## rock-salt EuS (Fm-3m)
hybrid DFT (HSE06) results
shear modulus of a randomly oriented polycrystal: 36.4 GPa
polycrystalline elastic modulus E: 87.9 GPa
orientation-averaged Poisson's ratio: 0.209
elastic tensor component C11: 121 GPa
elastic tensor component C12: 15.2 GPa
elastic tensor component C13: 15.2 GPa
experimental value: C11 130 GPa (ultrasonic velocity), C12 11 GPa (ultrasonic velocity)

## rock-salt EuTe (#225)
BLYP results
incompressibility: 29 GPa
experimental value: bulk modulus 40 GPa

## Ba2YCu4O8 (Cmmm)
revPBE+D3 results
shear modulus of a randomly oriented polycrystal: 40.4 GPa
polycrystalline elastic modulus E: 108 GPa
orientation-averaged Poisson's ratio: 0.336
elastic tensor component C11: 252 GPa
elastic tensor component C12: 73.0 GPa
elastic tensor component C13: 103 GPa

## Rb₄Ge(P₂Se₆)₂ (#29)
vdW-DF2 results
enthalpy of formation: -0.54 eV per atom

## EuIrGe₃ (#107)
r2SCANh results
site-resolved spin magnetic moment of Eu: 6.84 Bohr magnetons

## Ni3Sn-type LaAl3 (P63/mmc)
DFT (PBEsol) results
mean atomic volume: 21.7 A^3/atom

## Ce15B8N25 (R-3c)
B3LYP results
mean atomic volume: 13.3 A^3/atom
experimental value: volume 13.38 Å³/atom (diffraction)

## La3CuGeSe7 (P63)
DFT (r2SCAN) results
calculated Eg: 1.57 eV
experimental value: band gap 2.0 eV (hexagonal, approximate value)

## ZnCr2O4 (Fd-3m)
optB86b-vdW results
incompressibility: 188 GPa
experimental value: bulk modulus 183.1 GPa (spinel)

## CsCdInTe₃ (#15)
optB88-vdW results
length of lattice vector a: 12.682 angstrom
lattice constant b: 12.684 angstrom
lattice parameter c: 24.682 angstrom
β angle: 97.40 degrees

## rock-salt CaO (Fm-3m)
r2SCANh results
shear modulus of a randomly oriented polycrystal: 83.5 GPa
polycrystalline elastic modulus E: 203 GPa
orientation-averaged Poisson's ratio: 0.216
elastic tensor component C11: 236 GPa
elastic tensor component C12: 60.7 GPa
elastic tensor component C13: 60.7 GPa
experimental value: shear modulus 81.4 GPa (rock salt, 298 K, Hill average of single-crystal constants, ultrasonic pulse), Young's modulus 200 GPa (ceramic), Poisson's ratio 0.21 (lime), C11 220.5 GPa (lime, single crystal, 298 K), C12 59 GPa (NaCl type, single crystal, 298 K)

## Heusler Pd₂TiSn
revPBE+D3 results
enthalpy of formation: -0.65 eV per atom

## BaSn₂S₅ (#56)
AM05 results
mean atomic volume: 25.6 A^3/atom
experimental value: volume 25.21 Å³/atom (293 K, diffraction)

## Cr₂GeC MAX phase
revPBE results
site-resolved spin magnetic moment of Cr: 0.89 Bohr magnetons

## galena (PbS) (#225)
hybrid DFT (HSE06) results
TO phonon wavenumber at the Brillouin zone centre: 37.9 cm^-1
experimental value: zone-centre TO phonon 8.2 meV (far-infrared reflection)

## fluorite CdF2 (Fm-3m)
r2SCANh results
length of lattice vector a: 5.376 angstrom
experimental value: a = 5.4 Å (fluorite, 298 K)

## bixbyite In₂O₃ (#206)
r2SCAN+rVV10 results
shear modulus of a randomly oriented polycrystal: 64.3 GPa
polycrystalline elastic modulus E: 172 GPa
orientation-averaged Poisson's ratio: 0.335
elastic tensor component C11: 257 GPa
elastic tensor component C12: 132 GPa
elastic tensor component C13: 132 GPa
experimental value: In2O3 (phase not stated): Young's modulus 160.03 GPa (film, 298 K, crystallised by plasma bombardment at -800 V bias, on glass, 30 nm indentation depth, nanoindentation)

## RbAg₂SbS₄ (#154)
HSE06+D3 results
calculated direct gap Eg^dir: 2.00 eV

## Ca₂MgSi₂O₇ (#113)
RPBE results
calculated Eg: 4.55 eV
experimental value: optical gap 7.0 eV (roughly, between 10 K and room temperature, from the excitation spectra of Eu²⁺)

## hcp Re
DFT-LDA results
length of lattice vector a: 2.737 angstrom
lattice parameter c: 4.417 angstrom
experimental value: a = 2.76, c = 4.458 Å (powder X-ray diffraction)

## L10 FePt
PBE+D3 results
enthalpy of formation: -0.21 eV per atom
experimental value: formation enthalpy -45.9 kJ/mol (give or take 0.02)

## ZrO₂ (#137), on the r2SCAN structure
r2SCAN with independent particles and HSE06's gap, at long wavelengths results
refractive index: 2.16
birefringence: 0.102
experimental value: ZrO2 (phase not stated): size of the birefringence 0.07; ZrO2 (tetragonal, P42/nmc): refractive index 2.05 (film, visible region, approximate)

## FeB-type MnB (#62)
r2SCANh results
net magnetic moment μ: 1.14 μ_B/atom
experimental value: saturation moment per atom 0.97 μB (0 K)

## calomel (HgCl)
PET-OMATPES (a learned potential that was trained on r2SCAN), at its own relaxed structure and not DFT's results
mean atomic volume: 28.3 A^3/atom
experimental value: volume 27.35 Å³/atom (diffraction)

## Ti3SiC2 (P63/mmc)
PBEsol, at 300 K with vibrations, on the crystal relaxed again in that results
mean atomic volume: 11.9 A^3/atom
experimental value: volume 11.96 Å³/atom (diffraction)

## B1 CaSe
PBE+D3 results
remark: without LO-TO splitting
highest optical phonon frequency at Γ: 186 cm^-1
experimental value: highest zone-centre phonon 168 cm⁻¹ (single crystal, infrared reflection)

## CdCl2-type NiCl₂, on the r2SCAN+U+rVV10 structure
r2SCAN+U+rVV10 with independent particles and HSE06's gap, at long wavelengths results
refractive index: 1.92
birefringence: 0.0693

## BaMn₂Sb₂ (#139)
BEEF-vdW results
calculated direct gap Eg^dir: 0.55 eV
experimental value: band gap 0.41 eV (tetragonal ThCr2Si2-type, four-probe electrical resistivity)

## EuPd₂Si₂ (#139)
DFT (PBE) results
enthalpy of formation: -0.84 eV per atom

## AuSe (#12)
rev-vdW-DF2 results
length of lattice vector a: 8.118 angstrom
lattice constant b: 3.747 angstrom
lattice parameter c: 6.444 angstrom
β angle: 107.49 degrees
experimental value: a = 8.363 Å (powder X-ray diffraction, on the paper's own axes)

## GdB₆ (#221)
PBE0 results
incompressibility: 183 GPa
experimental value: bulk modulus 190 GPa (single crystal, 298 K, X-ray compression)

## xenotime TbPO₄
r2SCAN0 results
remark: 4f levels left out
calculated direct gap Eg^dir: 9.28 eV